First-principles data

## AlPrSi$_{2}$ (P$\bar{3}$m1, no. 164)
r²SCAN results
volume per atom: 21.2 Å3/atom

## Bi$_{2}$CoSc$_{3}$Zr$_{3}$ (P$\bar{6}$2m, no. 189)
LDA results
volume per atom: 21.0 Å3/atom

## BiHgK (Pnma, no. 62)
r2SCAN+rVV10 results
volume per atom: 31.9 Å3/atom

## Lu3Ni2TaO9 (P212121)
r2SCAN+U results
volume per atom: 11.3 Å3/atom

## CoCsCuF$_{6}$ (C2/c, no. 15)
r2SCAN+U results
volume per atom: 15.3 Å3/atom

## AlNiTa (F$\bar{4}$3m, no. 216)
r²SCAN results
volume per atom: 15.7 Å3/atom

## alpha-OSn (P4/nmm, no. 129)
optB86b-vdW results
volume per atom: 17.7 Å3/atom
experiment: volume = 17.46 Å³/atom (diffraction)

## B$_{2}$CaIr$_{2}$ (Fddd, no. 70)
r²SCAN results
volume per atom: 14.7 Å3/atom
experiment: volume = 14.59 Å³/atom (diffraction)

## LaLuSe$_{3}$ (Cmcm, no. 63)
r2SCAN+rVV10 results
volume per atom: 26.4 Å3/atom

## CoF$_{6}$PdRb$_{2}$ (P4/mmm, no. 123)
r2SCAN+U results
volume per atom: 15.0 Å3/atom

## CsSe$_{6}$Th$_{2}$ (Immm, no. 71)
r²SCAN results
volume per atom: 31.3 Å3/atom

## BaSn$_{2}$ (P6$_{3}$/mmc, no. 194)
r²SCAN results
volume per atom: 36.2 Å3/atom
experiment: BaSn2 (P-3m1): volume = 34.65 Å³/atom (293 K, diffraction)

## Cl$_{6}$TbY (P$\bar{6}$, no. 174)
vdW-DF-cx results
volume per atom: 23.1 Å3/atom

## As$_{2}$K$_{2}$Pt (Cmcm, no. 63)
r²SCAN results
volume per atom: 28.1 Å3/atom

## BrNi$_{2}$O$_{4}$Sr (P2$_{1}$/m, no. 11)
r2SCAN+rVV10 results
volume per atom: 15.7 Å3/atom

## Cl$_{4}$Cs$_{2}$Hg (P2$_{1}$/m, no. 11)
r2SCAN+rVV10 results
volume per atom: 33.9 Å3/atom
experiment: Cl4Cs2Hg (Pnma): volume = 35.14 Å³/atom (diffraction)

## B$_{3}$FeTa (Cmcm, no. 63)
r²SCAN results
volume per atom: 8.8 Å3/atom

## N$_{6}$Zn (C2, no. 5)
r²SCAN results
volume per atom: 14.1 Å3/atom

## RbGe3As3 (Cmc21)
r²SCAN results
volume per atom: 27.9 Å3/atom

## Cu$_{5}$S$_{7}$Si$_{2}$ (C2, no. 5)
GGA-PBE results
volume per atom: 17.9 Å3/atom
experiment: Cu5S7Si2 (Cc): volume = 17.54 Å³/atom (diffraction)

## OV (Pmmn, no. 59)
GGA-PBE results
volume per atom: 9.5 Å3/atom
experiment: OV (Fm-3m): volume = 8.57 Å³/atom (diffraction)

## N$_{8}$Sn$_{3}$Sr$_{4}$Zn$_{2}$ (P$\bar{3}$m1, no. 164)
r²SCAN results
volume per atom: 14.1 Å3/atom

## Pt$_{3}$Sb (Pm$\bar{3}$m, no. 221)
r²SCAN results
volume per atom: 16.7 Å3/atom

## Cr$_{2}$MoO$_{8}$W (P2, no. 3)
r²SCAN results
volume per atom: 10.5 Å3/atom